DFT results

* Sn3SeS2 (P21/c): r²SCAN net magnetization 0.0 μB/atom
* Sr2GaTaO6 (strontium gallium tantalate) (I4/m): HSE calculated band gap 5.7 eV
* TlVS3 (Cmc21): r²SCAN+rVV10 volume 22 Å3/atom
* CaSiO3 (monocalcium silicate) (P212121): a learned potential, on a structure that the potential relaxed and DFT didn't volume of the MLFF-optimized structure without DFT optimization 12.69 Å3/atom, ΔE_f with both energy and relaxation from an ML potential instead of DFT -3.339 eV/atom, energy relative to competing phases from a machine-learning potential, on a geometry optimized with the potential but not with DFT 78 meV atom⁻¹ [experimental value: CaSiO3 (P-1): volume = 13.26 Å³/atom (diffraction); CaSiO3 (wollastonite, P-1): formation enthalpy = -1630 kJ/mol (298 K)]
* Mg2Ni3Si Laves phase: r²SCAN r2SCAN resistivity of a square wire of width 8 nm at 300 K 16.5 μΩ-cm
* SrSbF5 (Pbcm): r²SCAN+rVV10 with independent particles and HSE06's gap IPA optical dielectric constant 2.62, Abbe number (ν_d) 46.8, spread in the absorption edge across light polarizations 0.13 eV, optical absorption coefficient α at 589 nm 0.00 per μm
* 1T-SnSe2 (P-3m1): perturbation theory (r²SCAN) high-frequency dielectric constant used as input to AMSET 9.2
* CaCl2 (calcium dichloride) (I41/amd): HSE calculated minimum direct band gap 7.30 eV, ρ_calc 1.94 g/cm^3, E_hull (compound itself excluded from the hull) 15 meV atom⁻¹ [experimental value: CaCl2 (Pnnm): band gap = 10.5 eV (single crystal, XPS and quantum yield), density = 2.15 g/cm³ (given as specific gravity)]
* Ag3TeSe3Cl (R3m): r²SCAN+rVV10, averaged at 300 K avg. m_h* 0.77 m_e
* CsTl(NO3)2 (R3m): r²SCAN with spin-orbit coupling VBM spin splitting (r2SCAN) 0.000 meV, r2SCAN Rashba coefficient α_R at the valence band maximum 0.00 eV Å, CBM spin splitting (r2SCAN) 16 meV, Rashba coupling strength α_R at the bottom of the conduction band in r2SCAN 0.20 eV Å, uniaxial spin fraction at the CB edge (r2SCAN) 50 %
* TiMoH4 (P4/mmm): phonons alone in PBEsol, at 300 K electron λ_mfp(300 K) 4.6 nm
* Tl3InCl4 (Pmm2): r²SCAN+rVV10 ρ_calc 6.18 g/cm^3, E_hull (compound itself excluded from the hull) 25 meV atom⁻¹, cohesive energy per atom 3.02 eV/atom
* LiLu(CN2)2 (C2/m): r²SCAN formation energy -0.9 eV/atom
* RbAgTa2O6 (R3m): r²SCAN ρ_calc 8.45 g/cm^3, cohesive energy per atom 6.18 eV/atom
* Cd3O(OH)4 (P-3m1): r²SCAN+rVV10 volume 10 Å3/atom
* Tl3BiCu2Te4 (C2/m): r²SCAN+rVV10 volume 30 Å3/atom
* CaC4O4 (calcium squarate) (C2/m): a learned potential energy of the lowest competing structure from a structure search relative to this crystal (both relaxed with an MLIP only) -29 meV atom⁻¹
* Ti7InH4 (P4/mmm): linear response in r²SCAN λ_ep (r2SCAN) 0.42
* Cs2TlBiH2 (Imm2): r²SCAN formation energy -0.3 eV/atom
* SrCu3Zn2 (P6/mmm): r²SCAN formation energy -0.1 eV/atom
* Ca7Mg5Te4O24 (R3): r²SCAN electronic contribution to the dielectric constant 3.43, wavenumber of the lowest optical phonon at the Γ point 53 cm-1, frequency of the highest optical mode at the Γ point (LO–TO splitting included) 789 cm-1, mean polar phonon frequency 104 cm-1
* Na2MgGeO4 (I-4): r²SCAN net magnetization 0.0 μB/atom
* HgSiF6 (mercuric silicofluoride) (R-3m): r²SCAN volume 11 Å3/atom
* InZrTe2 (R-3m): r²SCAN formation energy -0.7 eV/atom